Computed values

Q: What does PET-OMat-S (machine-learned potential) give for Re₃Ge (I4/mmm) (remark: without LO-TO splitting)?
A: The maximum zone-center phonon frequency (no LO-TO splitting) is 193 cm⁻¹.

Q: What does r²SCAN give for InTi₂N MAX phase ((0001) biaxial strain, ε = +3%)?
A: The density of states N(E) averaged over approximately EF ± 0.2 eV is 0.584 states/eV per atom, the strain energy is 15.65 meV/atom and the average of the two in-plane principal stresses (tension taken as positive) is 6.054 GPa.

Q: What does SevenNet-0 (machine-learned potential) give for InPd₆La₂ (P3̄m1) (remark: without LO-TO splitting)?
A: The maximum zone-center phonon frequency (no LO-TO splitting) is 184 cm⁻¹.

Task: estimate the r²SCAN result for ScHf₂N (P6₃/mmc) ((101̄0) biaxial strain, ε = -1.5%) (remark: doubtful).
Answer: strain energy 7.127 meV/atom

Task: estimate the TASK result for HfS₃ (P2₁/m).
Answer: hole eff. mass (directional harmonic avg.) 0.952 m₀

Q: What does RS-DDH give for Hf4Se5S3 (Pm) (Pm order with 50% unlike pairs)?
A: The calculated Eg^dir is 1.185 eV.

Experimentally, MgO (Fm-3m) has a volume of 9.34 Å³/atom (diffraction).
Task: estimate the PET-OMat-S (machine-learned potential) result for MgO (R3m).
Answer: volume 12.3 Å³/atom

Q: What does HSE12 give for CuAu₇ (Fmmm)?
A: The density of states N(E) averaged over approximately EF ± 0.2 eV is 0.222 states/eV per atom.